Computed values

Within GGA-PBEsol, GeSSe (C2) is found to have a volume per atom of 25.1 Å^3/atom.
CoNi2Si6 (P-3m1) (+2.4% uniaxial strain along [0001]) was studied in GFN1-xTB (tight binding), where its volume per atom equals 14.6 Å^3/atom.
Experimentally, unstrained SiC (24-layer polytype, R3m) has a volume of 10.37 Å³/atom (diffraction). 24R-SiC (-0.75% strain applied along the [11-20] axis) was studied in Vashishta (force field), where its volume per atom equals 10.3 Å^3/atom.
In experiments on unstrained CoB (Pnma), the volume is 7.86 Å³/atom (diffraction). orthorhombic CoB (Pnma) (-2.4% strain applied along the [100] axis) was studied in GGA-PBEsol, where its volume per atom equals 7.5 Å^3/atom.
monoclinic Mn<sub>2</sub>SSe (C2/m) was studied in GGA-PBEsol, where its volume per atom equals 17.2 Å^3/atom.
cubic BaSrInTaO<sub>6</sub> (F-43m) was studied in GGA-PBE, where its volume per atom equals 14.5 Å^3/atom.
When unstrained FeTe (P63/mmc) is measured, the volume is 17.67 Å³/atom (diffraction). NiAs-type FeTe (+0.5% strain applied along the [0001] axis) was studied in LDA (remark: doubtful), where its volume per atom equals 17.8 Å^3/atom.
ε-CoSi was studied in MACE-MPA-0 (machine-learned potential), where its volume per atom equals 10.7 Å^3/atom.
Within PET-OMAD-S (machine-learned potential), In2NSb (P-4m2) is found to have a volume per atom of 23.6 Å^3/atom.
Within GGA-PBE, orthorhombic CoAl (Pmm2) (Pm before optimization) is found to have a volume per atom of 12.2 Å^3/atom.
Within PET-MAD-S 1.6 (machine-learned potential), orthorhombic SnZrN<sub>2</sub> (Ima2) is found to have a volume per atom of 17.2 Å^3/atom.
GaAlAsBi (I212121) was studied in GGA-PBEsol, where its volume per atom equals 26.9 Å^3/atom.